Computed values

MoIr6Si6 (P6/mmm) / DFT-r2SCAN / calculated band gap 0.0 eV
SnTiBa2O6 (Pmm2), +1% (010) biaxial strain, out-of-plane dimension fixed / DFT-PBEsol / calculated band gap 2.0 eV
Te2MoO9 (Cmmm) / DFT-PBEsol (remark: doubtful) / orientationally averaged effective hole mass (harmonic average) 1.511 mₑ
MnP-type nickel germanide / DFT-PBE / density of states within about 0.2 eV of the Fermi energy 0.296 states/eV per atom
defect chalcopyrite Al2HgSe4, +3% (110) biaxial strain, out-of-plane dimension fixed / DFT-PBEsol (remark: without LO-TO splitting) / ω_max(Γ) 355 1/cm
AlSbP2Cl2 (P2/m) / DFT-PBEsol / heat of formation -0.3 eV per atom
Al3In4P7 (R3m) / GFN1-xTB (tight binding) / VRH shear modulus G 28.27 GPa / Hill-averaged Young's modulus 74.58 GPa / elastic stiffness c11 109.0 GPa / elastic stiffness c12 50.10 GPa / elastic stiffness c13 44.32 GPa / elastic stiffness c33 122.9 GPa
SiCO4 (Cmmm), at 1 GPa / PBE+D3(BJ) / volume per atom 8 Å³/atom
WMg3S6 (Fm-3m) / DFT-PBEsol / heat of formation -0.3 eV per atom
InGaSSe (Pm), +1.5% uniaxial strain along [100] / PBE+D3(BJ) / cell parameter a 6.709 Å / lattice constant b 3.805 Å / c 15.98 Å / density ρ 4.812 g/cm3 / average nearest-neighbor distance ⟨dNN⟩ 2.491 Å / min. Se–1NN distance 2.492 Å
ordered Hg0.5Zn0.5S0.875Se0.125 (P3m1), uniaxial strain ∥ [0001]: -3% / DFT-PBE / lowest ω_opt(Γ) (< 0 if imaginary) 16.62 1/cm
Cd2MgSeTe2 (P3m1) / revPBE+D3 / CBM effective mass 0.10 mₑ
LaScO3 (C2/m) / DFT-PBEsol / calculated min. direct gap 3.125 eV; vs measured: LaScO3 (Pnma): band gap 6.0 eV (onset of optical conductivity)
ScB3N4 (Pmm2) / rev-vdW-DF2 / heat of formation -0.6 eV per atom
YRe2Fe10 (Immm) / DFT-PBE / highest spin magnetic moment among all atomic sites 2.500 μ_B
PdPt (P4/mmm), in the FePd lattice / DFT-PBE / density of states within about 0.2 eV of the Fermi energy 1.510 states/eV per atom / Fermi-surface average of vF 3.979 10⁵ m/s